At the WC level, SrCuBi [P-6m2, No. 187] shows a DOS within ~0.2 eV of E$_{F}$ of 0.274 states/eV per atom and a mean Fermi speed of 3.865 10⁵ m/s.

At the vdW-DF3-opt2 level, SrCaBr2 [R-3m] shows a DOS within ~0.2 eV of E$_{F}$ of 0.602 states/eV per atom and a mean Fermi speed of 3.340 10⁵ m/s.

At the r2SCAN level, VNb$_{2}$Rh$_{3}$ [P4/mmm, No. 123] shows a DOS within ~0.2 eV of E$_{F}$ of 0.918 states/eV per atom.

At the r2SCAN level, Sc$_{3}$Ir$_{2}$In [P4/mmm, No. 123] shows a DOS within ~0.2 eV of E$_{F}$ of 0.339 states/eV per atom, a direction-averaged ω$_{p}$ of 3.727 eV, an intraband plasma frequency ω$_{p}$ (E ∥ ab) of 3.430 eV, an intraband plasma energy for polarisation parallel to the c axis of 4.260 eV, an orientationally averaged ρλ figure of merit of 21.42 10⁻¹⁶ Ω m² and a basal-plane ρλ of 26.40 10⁻¹⁶ Ω m².

According to HSEsol, L21 Co$_{2}$FeSi (uniaxial strain ∥ [001]: -1.2%) has a DOS within ~0.2 eV of E$_{F}$ of 0.113 states/eV per atom, a spin polarization ratio near the Fermi energy of 100 %, a largest single-site spin moment (m$_{max}$) of 3.290 μB, an E$_{strain}$ of 1.431 meV/atom and a σ (uniaxial, tension positive) of -3.528 GPa. Experiment gives unstrained Co2FeSi (L2_1 full Heusler, Fm-3m) an ordered moment of 2.6 μB (for Fe, 300 K, XMCD at L2).

At the WC level, Ti3Sn [Pm-3m] (+1.6% biaxial strain in the (001) plane, other dimensions held) shows a DOS within ~0.2 eV of E$_{F}$ of 1.500 states/eV per atom, a mean Fermi speed of 1.955 10⁵ m/s, an E$_{strain}$ of 5.486 meV/atom and a mean in-plane stress σ$_{∥}$ (positive = tensile) of 3.758 GPa.

According to HSE06, Mo$_{4}$GaGeC$_{2}$ [P-6m2, No. 187] has a DOS within ~0.2 eV of E$_{F}$ of 0.406 states/eV per atom.

At the r2SCAN level, LaLuS2 [R-3m] shows a DOS within ~0.2 eV of E$_{F}$ of 0.427 states/eV per atom, a mean Fermi speed of 6.262 10⁵ m/s, a direction-averaged ω$_{p}$ of 5.055 eV, an intraband plasma frequency ω$_{p}$ (E ∥ ab) of 5.177 eV, an intraband plasma energy for polarisation parallel to the c axis of 4.802 eV and an orientationally averaged ρλ figure of merit of 15.09 10⁻¹⁶ Ω m².

At the PBEsol level, ScIrGa2 [Cmcm] shows a DOS within ~0.2 eV of E$_{F}$ of 0.595 states/eV per atom, a Hill shear modulus of 35.97 GPa, a Young's modulus E in the Hill approximation of 98.90 GPa, a Hill-averaged Poisson ratio of 0.375, a v$_{L}$ (polycrystal) of 4.344 km s⁻¹ and a transverse wave speed c$_{T}$ in a polycrystalline solid of 1.944 km s⁻¹.

At the optB88-vdW level, Au$_{2}$AgSn$_{3}$In$_{2}$ [C222, No. 21] (with the lattice vectors of Au$_{2}$Ni$_{3}$AgIn$_{2}$) shows a DOS within ~0.2 eV of E$_{F}$ of 0.327 states/eV per atom.

According to r2SCAN+SOC, TaSi$_{3}$CGe$_{3}$ [R3m, No. 160] has a DOS within ~0.2 eV of E$_{F}$ of 0.366 states/eV per atom.

At the PBEsol level, Ti$_{4}$PdAu [Cmmm, No. 65] shows a DOS within ~0.2 eV of E$_{F}$ of 0.605 states/eV per atom.

At the HLE17 level, TiSi$_{3}$Ge$_{4}$ [Pm, No. 6] shows a DOS within ~0.2 eV of E$_{F}$ of 0.237 states/eV per atom.

At the PBEsol+SOC level, Ti$_{3}$Si [Pm-3n, No. 223] shows a DOS within ~0.2 eV of E$_{F}$ of 1.468 states/eV per atom.

At the HSE06 level, Ta$_{4}$NbW [C2/m, No. 12] shows a DOS within ~0.2 eV of E$_{F}$ of 0.898 states/eV per atom.

According to HSE06, HfZrAsP [R3m, No. 160] has a DOS within ~0.2 eV of E$_{F}$ of 0.087 states/eV per atom.

According to WC, Cu$_{5}$Ge [R32, No. 155] (+2.4% biaxial strain in (0001), no Poisson relaxation) has a DOS within ~0.2 eV of E$_{F}$ of 0.301 states/eV per atom.

According to rVV10, HfReS$_{2}$Te$_{2}$ [P3m1, No. 156] has a DOS within ~0.2 eV of E$_{F}$ of 0.616 states/eV per atom, a Hill shear modulus of 13.37 GPa, a Young's modulus E in the Hill approximation of 36.28 GPa, an elastic constant C$_{11}$ of 90.51 GPa, an elastic constant C$_{12}$ of 64.59 GPa and an elastic constant C$_{13}$ of 16.23 GPa.

At the r2SCAN level, Mo$_{3}$Rh$_{2}$Co [P-6m2, No. 187] shows a DOS within ~0.2 eV of E$_{F}$ of 0.952 states/eV per atom, a spin polarization ratio near the Fermi energy of -4.48 % and a largest single-site spin moment (m$_{max}$) of 1.288 μB.

At the PBEsol level, HfTiSi [I4/mmm] shows a DOS within ~0.2 eV of E$_{F}$ of 0.856 states/eV per atom, a Hill shear modulus of 71.35 GPa, a Young's modulus E in the Hill approximation of 183.9 GPa, an elastic constant C$_{11}$ of 188.0 GPa, an elastic constant C$_{12}$ of 144.5 GPa and an elastic constant C$_{13}$ of 83.12 GPa.

According to LDA, Ta$_{4}$Cr [R-3m, No. 166] has a DOS within ~0.2 eV of E$_{F}$ of 1.158 states/eV per atom.

According to LDA, MoNi3Zn2 [P4/mmm] has a DOS within ~0.2 eV of E$_{F}$ of 0.554 states/eV per atom.

At the vdW-DF3-opt2 level, CaRhCu$_{4}$ [F-43m, No. 216] (with the lattice vectors of CaAgCu$_{4}$) shows a DOS within ~0.2 eV of E$_{F}$ of 0.427 states/eV per atom.

At the r2SCAN level, TiCuZn [P4mm, No. 99] shows a DOS within ~0.2 eV of E$_{F}$ of 0.892 states/eV per atom, a direction-averaged ω$_{p}$ of 5.519 eV, an intraband plasma frequency ω$_{p}$ (E ∥ ab) of 5.885 eV, an intraband plasma energy for polarisation parallel to the c axis of 4.703 eV, an orientationally averaged ρλ figure of merit of 7.659 10⁻¹⁶ Ω m² and a basal-plane ρλ of 6.456 10⁻¹⁶ Ω m².